Crystal  Space group  System  measured  Method  Remark  Result
PdRuF6  R-3  -  -  r2SCAN linear response  -  Weiss temperature from linear-response exchange parameters -38 K
Cs6Po2BrCl  P4mm  -  -  r2SCAN+rVV10  -  net spin moment 0.00 μB/atom
CuMnBr4  P2/m  -  -  r2SCAN+U+rVV10  the magnetic order is undecided  net spin moment 0.00 μB/atom
Tl2Cu2HfTe4  C222  -  -  r2SCAN+rVV10  -  rigidity modulus 13.7 GPa; Young's modulus 36.2 GPa
Hf3Ni4Si4  Immm  -  -  PBE  -  mass density 9.41 g/cm³; energy above the lowest-energy combination of other phases -20 meV/atom; crystal binding energy relative to isolated atoms 5.98 eV/atom; total density of states (TDOS) at E_F 0.25 per eV per atom
Cs2RbP7  Cm  -  -  r2SCAN+rVV10  -  heat of formation -0.49 eV/atom
Pa2SiO7  I222  -  -  r²SCAN  -  mass density 6.89 g/cm³; energy above the lowest-energy combination of other phases 451 meV/atom; crystal binding energy relative to isolated atoms 6.81 eV/atom
WBe2B2  I4/mmm  -  -  r²SCAN  -  mass density 8.99 g/cm³; crystal binding energy relative to isolated atoms 5.74 eV/atom; total density of states (TDOS) at E_F 0.20 per eV per atom
FeOCl  Pmmn  -  volume 16.47 Å³/atom (diffraction)  r²SCAN  -  mean atomic volume 16.9 Å³/atom
Ba2CuAlS4  Fddd  -  -  HSE06  -  mean atomic volume 24.8 Å³/atom
BaCdAsF  P4/nmm  -  -  r2SCAN+rVV10  -  bulk modulus 53 GPa
KBa2GaSe4  I-42m  start: HSE06  -  G₀W₀@HSE06  -  lowest direct HSE06+G0W0 bandgap 3.68 eV; smallest vertical gap relative to the band gap E_g, both from HSE06-based G₀W₀ 0.00 eV